wolframite-type gallium orthotantalate [P2/c], Cr atom occupying a Ta lattice site (Cr_Ta), 1 in 8 by HSE => theoretical largest gap near EF 2.467 eV, theoretical E_LUMO − E_HOMO 2.467 eV, total magnetization of the cell 1 μ_B, largest single-site spin moment (m_max) 0.907 μ_B; vs experiment: undoped GaTaO4 (P2/c): band gap 4.61 eV (powder, diffuse reflectance)
IrO2 [P42/mnm], Na substituting for Ir, 1 in 8 by vdW-DF2 (remark: doubtful: it includes the strain energy of another functional's geometry) => substitutional energy -0.45 eV
Nb3Mo5 intermetallic [Im-3m], Zr atom occupying a Nb lattice site (Zr_Nb), 1 in 12 by GGA-PBEsol => electronic density of states near the Fermi level (within about 0.4 eV) 0.580 states/eV per atom
ZrNi3S3 [R-3] by HSEsol (remark: doubtful: the cells may be in different spin or electronic states, so their differences needn't come from the stated change) => largest single-site spin moment (m_max) 0.601 μ_B
Ga2AsSb [I-42d], (110) surface, 4.2 Å film by GGA-PBEsol => theoretical minimum direct band gap 1.451 eV; vs experiment: bulk GaAs0.5Sb0.5 (alloy, F-43m): band gap 0.81 eV
wolframite-type scandium orthoniobate, Cd atom occupying a Nb lattice site (Cd_Nb), 1 in 4 by GGA-PBEsol => total magnetization of the cell 3 μ_B, largest single-site spin moment (m_max) 0.473 μ_B
ScZrS (scandium zirconium sulfide) [P4/nmm] by DFT-LDA => electronic density of states near the Fermi level (within about 0.4 eV) 0.851 states/eV per atom
TaSn3Se8 (tantalum tin selenide) [P-3m1], neutral vacant Sn site (Va_Sn) (site 2 of 2), 36-atom cell, from the pure elements by rev-vdW-DF2 => formation energy E_f 4.10 eV
Sc5SeS5 [C2/m] by PET-OMAD-S (machine-learned potential) => bulk modulus B0 81 GPa
K8Na3Tl13 [R-3m], neutral K vacancy (16-fold site), 24-atom cell by HSE (remark: doubtful: the average over energy may be far from the value at the Fermi level itself, and can even change the other way) => electronic density of states near the Fermi level (within about 0.4 eV) 0.442 states/eV per atom
LaCu2O4 (lanthanum copper oxide) [I41/a], neutral vacant La site (Va_La), 28-atom cell by GGA-PBEsol => electronic density of states near the Fermi level (within about 0.4 eV) 0.342 states/eV per atom, spin polarisation in the vicinity of the Fermi level 2.82 %, total magnetization of the cell 0.268 μ_B, largest single-site spin moment (m_max) 0.029 μ_B
Sb2AsS2, neutral vacant As site (Va_As) in a sheet, 30-atom cell, from the pure elements by r2SCAN+SOC (remark: doubtful: it includes the strain energy of another functional's geometry) => formation energy E_f 1.53 eV